With DFT-PBEsol, we obtain for Zn4SeS3 in P-43m (at 15 GPa) an atomic volume of 17 A^3/atom.
With CHGNet 0.3.0 (machine-learned potential), we obtain for Zr2Fe3Ge in P63/mmc (-3.6% biaxial strain in the (0001) plane) a strain energy of 22.68 meV/atom and a direction-averaged in-plane stress σip (positive for tension) of -7.513 GPa.
With HSE06@PBE, we obtain for Sr2HgB2O6 in R-3m (under biaxial strain of -3% in the (0001) plane) a calculated direct gap Eg,dir of 3.131 eV.
With DFT-PBEsol, we obtain for KBiO2 in R-3m an electron effective mass m* of 0.34 mₑ.
Calculations on klockmannite CuSe in P6_3/mmc with MACE-MPA-0 (machine-learned potential) yield an atomic volume of 21 A^3/atom. In experiments on it, the volume is 19.31 Å³/atom (diffraction).
With DFT-PBE, we obtain for VSn2S2Se4 in C2/m a density of states within about 0.2 eV of the Fermi energy of 0.574 states/eV per atom, a spin polarization P close to the Fermi level of 58.68 % and a max. atomic spin moment ms of 1.133 Bohr magnetons.
Calculations on C15 Au2Pb (under biaxial strain of +1.2% in the (110) plane) with DFT-PBEsol yield a minimum optical phonon frequency ω_min at the Γ point (imaginary modes negative) of -27.26 cm-1.
Calculations on MgHgO2 in P3m1 with PET-OMat-S (machine-learned potential) yield an atomic volume of 15 A^3/atom.
With DFT-PBE, we obtain for LiAuS in Fddd (+3% biaxial strain in the (100) plane) a distance from gold to the furthest atom in its first coordination sphere of 2.337 Å and an out-of-plane strain normal to (100) of -3.038 %.
Calculations on Se in P3121 (-1.5% biaxial strain in the (0001) plane) with PBE+D3(BJ) (remark: without LO-TO splitting) yield a highest optical phonon frequency at Γ of 200 cm-1. Experimentally, unstrained Se (trigonal, P3121) has a highest zone-centre phonon of 237 cm⁻¹ (A1 mode, Raman scattering).
With DFT-PBEsol, we obtain for Sc3SnN in Pm-3m a ν (Hill average) of 0.213, a polycrystalline longitudinal elastic wave velocity vl of 6.646 km s⁻¹, a S-wave velocity of the polycrystalline material of 4.012 km s⁻¹ and a Debye characteristic temperature from elastic data of 512.1 K.
With SevenNet-0 (machine-learned potential), we obtain for ZnRuPBi in R3m (remark: without LO-TO splitting) a highest optical phonon frequency at Γ of 375 cm-1.